At the DFT (PBE) level, L12 CoPd3 shows a magnetization M of 0.8 μ_B/atom. In experiments on CoPd3 (phase not stated), the saturation moment per atom is 0.84 μB.
At the DFT (PBEsol) level, ordered Ta0.5Nb0.5C in P-6, #174 (ε_biax = +1.6% in the (0001) plane) (remark: doubtful: the cells may differ in a second way, such as a distortion that only some of them made, so their differences needn't come from the stated change) shows a mean atomic volume of 12 Å3/atom.
At the DFT (PBE) level, ScIn3N4 in Cm (+2.4% biaxial strain in the (001) plane) shows an electron effective mass m* of 0.12 m_e.
At the DFT (PBEsol) level, BaHfN2 in R3m, #160 shows a volumetric mass density of 7.370 g/cc, a mean nearest-neighbor separation of 2.130 Å, an a-axis length of 3.635 Å, a length of lattice vector c of 20.31 Å and a first-shell ⟨d⟩ at the N site of 2.109 Å.
At the rev-vdW-DF2 level, PtCu5 in Cmmm, #65 (-2% [001] uniaxial strain) shows an electronic density of states near the Fermi level (within about 0.2 eV) of 0.316 states/eV per atom.
At the DFT (PBEsol) level, ordered Ga0.4Al0.6N in R3m, #160 (+3% shear deformation between [11-20] and [1-100]) shows a mean nearest-neighbor separation of 1.898 Å, a shortest Al–neighbor distance in the first coordination shell of 1.887 Å and a first-shell Al bond distance (max.) of 1.919 Å.
At the DFT (PBE) level, Ge-I (remark: without LO-TO splitting) shows a highest Γ-point phonon frequency of 274 cm-1. When it is measured, the highest zone-centre phonon is 300.7 cm⁻¹ (diamond, single crystal, 298 K, Raman scattering).
According to HSE03, antiperovskite Ti3AlN has a calculated band gap of 0.0 eV.
At the DFT-LDA level, Nb2Cr2CN in P4mm (-4.5% uniaxial strain along [100], other dimensions held) shows an electronic density of states near the Fermi level (within about 0.2 eV) of 0.359 states/eV per atom, a strain energy of 43.87 meV/atom and a uniaxial stress σ (positive in tension) of -30.28 GPa.
At the DFT (PBEsol) level, Mg2ScNbO6 in P4/mmm, #123 shows an E_form of -2.5 eV atom⁻¹.
At the DFT-LDA level, Sr2BiTaO6 in R-3, #148 (ε_biax = +2% in the (0001) plane) shows a calculated band gap of 2.2 eV.
According to DFT (PBEsol), an atomically thin sheet of MoSTe (uniaxial strain εxx = -2%, x ∥ shortest lattice vector) (remark: doubtful) has an electron effective mass m* of 0.63 m_e.
At the DFT (PBE) level, Fe3SSe2 in P-3m1, #164 shows an electronic density of states near the Fermi level (within about 0.4 eV) of 1.095 states/eV per atom, a spin polarization near the Fermi level of -47.50 %, a max. atomic spin moment ms of 2.945 μ_B and a relative energy E_rel (reference: P-6m2 ordering) of -1.197 meV/atom.
According to PET-OMat-S (machine-learned potential), ordered Si0.5Ge0.5 in R-3m, #166 (ε_biax = +1% in the (10-10) plane) (remark: without LO-TO splitting) has a highest Γ-point phonon frequency of 467 cm-1. Experiment gives Si0.5Ge0.5 (diamond-type random alloy, Fd-3m) a highest zone-centre phonon of 490 cm⁻¹ (film, 300 K, Raman scattering).
According to SevenNet-0 (machine-learned potential), In2HfTaSi2 in P-3m1, #164 has a wavenumber of the lowest-lying optical phonon at the Brillouin zone centre (negative if imaginary) of -51.02 cm-1.
According to DFT (PBE), Ta3N5 in Cmcm, #63 ((001)-plane biaxial strain: +1.6%, cell clamped out of plane) (remark: doubtful) has an orientationally averaged effective hole mass (harmonic average) of 0.486 m_e.
According to CHGNet 0.3.0 (machine-learned potential), wurtzite LiF in P63mc has a mean atomic volume of 11 Å3/atom. Experimentally, LiF (Fm-3m) has a volume of 8.17 Å³/atom (diffraction).
At the HSE06@PBE level, BiSbSe3 in Cc (-1% biaxial strain in the (100) plane) shows a calculated band gap of 1.2 eV.
According to DFT (PBEsol), ordered Hf0.5Zr0.5O2 in P21/m, #11 has an E_form of -3.5 eV atom⁻¹.
At the DFT (PBEsol) level, Be3ZnO3Se in Pm (-0.75% uniaxial strain along [100]) (remark: doubtful) shows an orientationally averaged effective hole mass (harmonic average) of 0.423 m_e.
According to rev-vdW-DF2, ordered W0.5Mo0.5S0.75Te1.25 in Pm, #6 (ε_biax = -2.4% in the (001) plane) has a mean in-plane stress σ∥ (positive = tensile) of -5.092 GPa.
At the PBE+U level, Na2CoGe2O6 in Fdd2, #43 shows a max. atomic spin moment ms of 2.680 μ_B.
At the DFT (PBEsol) level, BaSi2 in R-3m, #166 shows an electronic density of states near the Fermi level (within about 0.2 eV) of 0.377 states/eV per atom.
According to DFT (PBE), ZrMoP in P-62m, #189 ((0001)-plane biaxial strain: +1.6%, cell clamped out of plane) has a density of states at the Fermi level of 0.436 states/eV per atom.
According to Stillinger-Weber (force field), CdZn5Se3Te3 in P3m1, #156 has a wavenumber of the lowest-lying optical phonon at the Brillouin zone centre (negative if imaginary) of 30.63 cm-1.
At the BLYP level, NiAs-type CrTe (ε_biax = -1% in the (0001) plane) shows an electronic density of states near the Fermi level (within about 0.2 eV) of 0.473 states/eV per atom, a Fermi velocity averaged over the Fermi surface of 3.503 10⁵ m/s, a spin polarization near the Fermi level of 76.46 %, a max. atomic spin moment ms of 3.814 μ_B, a strain energy of 1.429 meV/atom and a mean in-plane stress σ∥ (positive = tensile) of -0.917 GPa. Measurements on unstrained CrTe (NiAs type, P63/mmc) find an ordered moment of 2.45 μB (for Cr).
At the DFT (PBEsol) level, Pb2ZrTaO6 in Fm-3m shows an E_form of -2.3 eV atom⁻¹.
According to DFT (PBE), ordered Sc0.5Al0.5N in P3m1, #156 (+2.4% [11-20] uniaxial strain) has a total (electronic + ionic) dielectric constant of 12.
According to LAK, rock-salt AlAs (ε_biax = -3% in the (001) plane) has a mean atomic volume of 18 Å3/atom. As measured, unstrained AlAs (F-43m) has a volume of 22.67 Å³/atom (diffraction).
According to PET-MAD-S 1.6 (machine-learned potential), rhombohedral BiAlO3 in R3c, #161 (-2.4% [0001] uniaxial strain) has a mean atomic volume of 11 Å3/atom.
According to RPBE, Ge2Si in P3m1, #156 (+2% [11-20] uniaxial strain) (remark: doubtful: the gap is so narrow that the bands may be crossed or inverted) has a calculated minimum direct band gap of 0.038 eV.
At the r2SCAN meta-GGA level, ordered AlP0.2As0.8 in Cm, #8 (in the unit cell of Ga5PAs4) shows an orientationally averaged effective hole mass (harmonic average) of 0.292 m_e.